{"compound": "SbB5P6", "space_group": "P-62m", "system": "at 2 GPa", "method": "PBE+D3(BJ)", "volume [Å³ per atom]": 16}
{"compound": "MgCd₂Zn₅Te₈", "space_group": "P3m1", "method": "SevenNet-0 (machine-learned potential)", "volume [Å³ per atom]": 32}
{"compound": "cubic Si₃N₄", "system": "pressurized to 8 GPa", "method": "PBE", "volume [Å³ per atom]": 8, "experiment": "Si3N4 (P63/m) at ambient pressure: volume = 10.39 Å³/atom (150 K, diffraction)"}
{"compound": "ScTaO4", "space_group": "P-4m2", "method": "r2SCAN", "volume [Å³ per atom]": 11}
{"compound": "LiFeP₂O₇", "space_group": "P2₁", "method": "SevenNet-l3i5 (machine-learned potential)", "remark": "not the ground state", "volume [Å³ per atom]": 12, "experiment": "volume = 11.60 Å³/atom (diffraction)"}
{"compound": "tetragonal BaTiO₃", "space_group": "P4mm", "system": "-0.5% [100] uniaxial strain", "method": "MACE-MPA-0 (machine-learned potential)", "volume [Å³ per atom]": 13, "experiment": "unstrained BaTiO3 (P4mm): volume = 12.85 Å³/atom (diffraction)"}
{"compound": "MoSi₄C₅", "space_group": "P3m1", "system": "+2.4% [11-20] uniaxial strain", "method": "PET-OMAD-S (machine-learned potential)", "volume [Å³ per atom]": 11}
{"compound": "Tb₂Co₁₄Ga₃", "space_group": "R3m", "method": "PBE", "volume [Å³ per atom]": 13}
{"compound": "MnP-type NiSi", "space_group": "Pnma", "system": "(001)-plane biaxial strain: +1%", "method": "PBEsol", "volume [Å³ per atom]": 12, "experiment": "unstrained NiSi (Pnma): volume = 12.15 Å³/atom (diffraction)"}
{"compound": "ScInN₂", "space_group": "R-3m", "method": "LAK", "volume [Å³ per atom]": 12}
{"compound": "rock-salt NaCl", "space_group": "Fm-3m", "method": "PBE", "volume [Å³ per atom]": 23, "experiment": "volume = 22.42 Å³/atom (295 K, diffraction)"}
{"compound": "Bi₂TeSe", "space_group": "P3m1", "system": "(0001)-plane biaxial strain: +1.5%", "method": "revPBE+D3(BJ)", "volume [Å³ per atom]": 31}
{"compound": "LaPtSn", "space_group": "F-43m", "method": "r2SCAN", "volume [Å³ per atom]": 27, "experiment": "LaPtSn (Pnma): volume = 23.63 Å³/atom (diffraction)"}
{"compound": "CsRbGe₂Br₆", "space_group": "Pm", "method": "PET-MAD-S 1.6 (machine-learned potential)", "volume [Å³ per atom]": 38}
{"compound": "Cs2CdPbI6", "space_group": "Fm-3m", "method": "PET-MAD-S 1.6 (machine-learned potential)", "volume [Å³ per atom]": 46}
{"compound": "Sr₂HfTiO₆", "space_group": "P4/mmm", "system": "(001)-plane biaxial strain: -1.6%", "method": "PET-MAD-S 1.6 (machine-learned potential)", "volume [Å³ per atom]": 13}
{"compound": "ScRu2", "space_group": "P63/mmc", "system": "+0.75% biaxial strain in the (10-10) plane", "method": "r2SCAN", "volume [Å³ per atom]": 16}
{"compound": "ZrTi3Si4", "space_group": "Pm", "method": "MACE-MPA-0 (machine-learned potential)", "volume [Å³ per atom]": 16}
{"compound": "Ti5C2N3", "space_group": "I4/mmm", "system": "-3% uniaxial strain along [001]", "method": "PET-OMat-S (machine-learned potential)", "volume [Å³ per atom]": 10}
{"compound": "WN", "space_group": "P6₃mc", "system": "(0001)-plane biaxial strain: +3%", "method": "PBEsol", "volume [Å³ per atom]": 12, "experiment": "unstrained WN (P-6m2): volume = 10.23 Å³/atom (diffraction)"}
{"compound": "Pb₃C₂Ge", "space_group": "Cm", "method": "PET-OMat-S (machine-learned potential)", "volume [Å³ per atom]": 23}
{"compound": "VSnS₄", "space_group": "P2/m", "system": "+1.6% [001] uniaxial strain", "method": "PBE+D3(BJ)", "volume [Å³ per atom]": 20}
{"compound": "SiGe₃", "space_group": "P3m1", "system": "(0001)-plane biaxial strain: +0.75%", "method": "LDA", "volume [Å³ per atom]": 22}
{"compound": "PtNiSi", "space_group": "P63/mmc", "system": "at 10 GPa", "method": "PET-OMat-S (machine-learned potential)", "volume [Å³ per atom]": 12}